Cu2FeSiSe4 [Pmn2_1, orthorhombic] was studied in PBEsol+DMFT (remark: not the ground state), where its largest screened d-shell local moment in the paramagnetic phase equals 3.781 μB and its max. d-shell μ_inst equals 3.824 μB.

Within DFT-HSE06, Ga6PSb5 [Pmmm] is found to have a mean density of states in a window of roughly ±0.4 eV centred on E_F of 0.377 states/eV per atom.

Fe4CoPdNi2 [I4/mmm, tetragonal] was studied in DFT-PBEsol, where its formation energy equals 0.01 eV per atom.

Within DFT-r2SCAN, manganese tetraboride [Pnnm, orthorhombic] (+3% biaxial strain in the (100) plane, other dimensions held) is found to have a computed E_gap of 0.00 eV.

C10H10Br4N2Pt [C2/m, monoclinic] was studied in r2SCAN+D3(BJ), where its mean atomic volume equals 12.5 Å^3/atom.

YScNb3C4 [Cm, monoclinic] (-2.4% biaxial strain in the (001) plane) was studied in DFT-PBEsol, where its mean atomic volume equals 12.8 Å^3/atom.

PdPt5 [C2/m] (-0.75% uniaxial strain along [010]) was studied in DFT-PBEsol, where its mean density of states in a window of roughly ±0.2 eV centred on E_F equals 1.762 states/eV per atom, its strain energy equals 0.587 meV/atom and its applied uniaxial stress (σ > 0 for tension) equals -1.838 GPa.

Hf3Ga2 [P4/mbm, tetragonal] was studied in DFT-r2SCAN, where its mean density of states in a window of roughly ±0.2 eV centred on E_F equals 0.998 states/eV per atom, its shear modulus (VRH average) equals 77.57 GPa, its E_VRH equals 193.9 GPa, its c11 equals 237.6 GPa, its c12 equals 63.85 GPa and its c13 equals 102.1 GPa.

Ge2SnC2 [C2/m, monoclinic] was studied in DFT-PBEsol, where its computed E_gap equals 0.00 eV.

Within r2SCAN+D3(BJ), CN6O [Pnma] is found to have a mean nearest-neighbour distance of 1.180 Å, a shortest C–X distance (X in the first shell) of 1.217 Å and a longest C bond length in the first coordination shell of 1.217 Å.

Within DFT-PBEsol, HfMgTi2Sb2 [I4mm, tetragonal] is found to have a bulk modulus K of 93 GPa.

TlGaF6 [R-3] was studied in DFT-r2SCAN, where its conduction-band effective mass equals 0.57 m_e.

Cu2CdSnS2Se2 [C2, monoclinic] was studied in rMS-RPBEl (remark: doubtful: it includes the strain energy of another functional's geometry), where its formation energy equals -0.28 eV per atom.

Experimentally, InGaP2 (alloy, F-43m) has an electron mass of 0.092 m_e (film, optically detected cyclotron resonance). Within GLLB-SC, InGaP2 [P3m1, trigonal] (+3% biaxial strain in the (0001) plane, other dimensions held) is found to have a conduction-band effective mass of 0.17 m_e.

Within DFT (LDA), Li3NpS4 [Pmmm, orthorhombic] is found to have a mean density of states in a window of roughly ±0.4 eV centred on E_F of 0.848 states/eV per atom, a spin polarisation in the vicinity of the Fermi level of 82.17 % and a max. atomic spin moment m_s of 2.525 μB.

Ba3SrGe2O6 [P-3m1, trigonal] was studied in rev-vdW-DF2, where its computed E_gap equals 2.27 eV.

C16H4F6P2O2 [P-1, triclinic] was studied in HSE06+D3, where its conduction-band effective mass equals 3.36 m_e.

When SiO2 (P42/mnm) is measured, the optical gap is 8.75 eV (single crystal, 290 K, optical absorption threshold). orthorhombic tridymite (silicon dioxide) [C222_1, orthorhombic] was studied in DFT-HSE06, where its computed minimum direct band gap equals 7.408 eV.

In experiments on PbS (Fm-3m), the hole mass is 0.1 m_e (approximate). lead sulphide [R3m, rhombohedral] was studied in r2SCAN+rVV10, where its directionally averaged hole effective mass (harmonic mean) equals 0.613 m_e.

Experiment gives unstrained TiPd3 (Pm-3m) a = 3.82 Å (diffraction). L12 TiPd3 [Pm-3m] (-1% biaxial strain in the (111) plane) was studied in DFT-r2SCAN, where its lattice parameter along the a axis equals 3.881 Å, its mass density equals 10.43 g/cc, its mean nearest-neighbour distance equals 2.729 Å, its shortest Ti–X distance (X in the first shell) equals 2.729 Å, its longest Ti bond length in the first coordination shell equals 2.760 Å and its ε_zz (z normal to the (111) plane) equals 0.679 %.

Nb4Mo3Ni2 [P-3m1, trigonal] (-2.25% uniaxial strain along [1-100]) was studied in DFT-r2SCAN, where its mean strain normal to the load axis equals 0.885 %.

Within DFT-r2SCAN, W2Co3Ag3 [Amm2] (at 2.5 GPa) is found to have a mean density of states in a window of roughly ±0.2 eV centred on E_F of 0.959 states/eV per atom.

Within DFT-HSE06, ZrNiSi3 [Cmmm, orthorhombic] is found to have a formation energy of -0.67 eV per atom.

Within DFT-PBEsol, SnGeSi4N8 [Pm, monoclinic] (+0.5% uniaxial strain along [100]) is found to have a mean atomic volume of 11.7 Å^3/atom.